{"compound": "orthorhombic O4 Ta1 W1", "space_group": "Cmmm", "method": "DFT-PBE", "formation energy from the elements [eV per atom]": -2.19}
{"compound": "Cl6 Fe1 Sc1", "system": "free-standing 2D crystal, under an in-plane biaxial strain of +1%", "method": "DFT-PBEsol", "largest local magnetic moment (spin contribution) [μ_B]": 3.846, "energy difference ΔE with respect to the unstrained lattice [meV per atom]": 0.378, "average in-plane stress σ2D (+ tensile, − compressive) [N/m]": 0.277}
{"compound": "hexagonal Mo1 Re1 Te4", "space_group": "P-6m2", "method": "PBE+D3(BJ)", "net spin moment [μB per atom]": 0.09}
{"compound": "GeS (germanium monosulfide)", "system": "free-standing 2D crystal", "method": "HSE06@PBE", "CBM depth below vacuum [eV]": 3.10}
{"compound": "tetragonal Ge1 Hf1 O8 Ti1 Zr1", "space_group": "I-4", "method": "DFT-PBEsol", "volume [Å³/atom]": 10.4}
{"compound": "cubic Al1 Pt3", "space_group": "Pm-3m", "method": "DFT-PBEsol", "volume [Å³/atom]": 14.5}
{"compound": "tetragonal La2 O6 Sc1 V1", "space_group": "P4/mmm", "method": "PET-OMat-S (machine-learned potential)", "volume [Å³/atom]": 13.0}
{"compound": "monoclinic Cd4 Se3 Sn2 Te3", "space_group": "Cm", "method": "DFT-PBEsol", "density of states N(E) averaged over approximately EF ± 0.4 eV [states/eV per atom]": 0.176}
{"compound": "HgSnF6", "space_group": "P4/mmm", "method": "PBE+D3(BJ)", "formation energy from the elements [eV per atom]": -1.90}
{"compound": "lisitsynite (KBSi2O6)", "system": "4.5 GPa", "method": "DFT-PBEsol", "computed direct band gap [eV]": 5.841}
{"compound": "BaSr2Ti3O9", "space_group": "P-3m1", "system": "+1% biaxial strain in the (11-20) plane", "method": "DFT-PBEsol", "lattice strain perpendicular to the (11-20) planes [%]": -0.608}
{"compound": "cubic Cu1 Mg3 O4", "space_group": "Pm-3m", "system": "+1% biaxial strain parallel to (001)", "method": "DFT-r2SCAN", "volume [Å³/atom]": 9.3}
{"compound": "hexagonal Au1 O2 Y1", "space_group": "P63/mmc", "system": "+1.5% biaxial strain parallel to (0001)", "method": "DFT-PBE", "lattice parameter along the a axis [Å]": 3.635, "unit-cell edge length c [Å]": 12.00, "mass per unit volume [g/cm³]": 7.689, "average distance from each atom to its closest neighbor [Å]": 2.102, "shortest center-to-vertex distance in the O coordination polyhedron [Å]": 2.032, "longest O bond length in the first coordination shell [Å]": 2.311}
{"compound": "hcp Ag", "space_group": "P63/mmc", "method": "DFT-r2SCAN", "volume [Å³/atom]": 17.4, "measured": "volume = 17.81 Å³/atom (diffraction)"}
{"compound": "rhombohedral Cd4 S3 Se2 Zn1", "space_group": "R3m", "method": "DFT-PBEsol", "volume [Å³/atom]": 25.0}
{"compound": "YGaAl2N4", "space_group": "Pm", "method": "DFT-r2SCAN", "static k value": 10.5}